Computed values

[DFT-PBE] NbTaY2O8 (space group C2), (010)-plane biaxial strain: +1.2%: calculated minimum direct energy gap = 3.846 eV
[DFT-PBE] HfZrNb2O8 (space group P-4m2) (remark: doubtful): density of states N(E) averaged over approximately EF ± 0.4 eV = 0.515 states/eV per atom
[PET-MAD-S 1.6 (machine-learned potential)] GeSi2O6 (space group C2), under uniaxial strain of -3% in the [100] direction: strain energy = 2.385 meV/atom, uniaxial stress (tension positive) = -1.968 GPa
[DFT-PBE] TiSSe, two-dimensional (2D) nanosheet: density of states N(E) averaged over approximately EF ± 0.2 eV = 0.273 states/eV per atom
[DFT-PBEsol] GaIn3N2As2 (space group P-4m2): density of states N(E) averaged over approximately EF ± 0.4 eV = 0.177 states/eV per atom, Hill shear modulus = 24.81 GPa, VRH Young's modulus = 68.00 GPa, single-crystal elastic constant C11 = 109.8 GPa, single-crystal elastic constant C12 = 80.64 GPa, single-crystal elastic constant C13 = 73.03 GPa
[DFT-PBEsol] rock-salt KCl (space group Fm-3m): polycrystalline Poisson's ratio ν (Hill average) = 0.276, aggregate compressional wave velocity VP = 4.008 km s⁻¹, transverse elastic wave velocity in the polycrystal = 2.229 km s⁻¹, Debye temperature from elastic constants = 237.8 K; vs experiment: Poisson's ratio = 0.278 (rock salt, 295 K, Hill average from single-crystal elastic constants, ultrasonic pulse), longitudinal speed of sound = 3.915 km/s (NaCl structure, polycrystal, derived from elastic constants and density, VRH average), transverse speed of sound = 2.182 km/s (rock salt, 298 K, Hill average from single-crystal elastic constants, ultrasonic pulse), Debye temperature = 233 K
[PBE0] cubic perovskite SnPbO3: calculated minimum direct energy gap = 4.384 eV; vs experiment: SnPbO3 (Fd-3m): band gap = 2.8 eV (powder, UV-vis diffuse reflectance)
[DFT-r2SCAN] GaAlNSb (space group R3m) (remark: doubtful): density of states N(E) averaged over approximately EF ± 0.2 eV = 0.238 states/eV per atom, average vF = 9.339 10⁵ m/s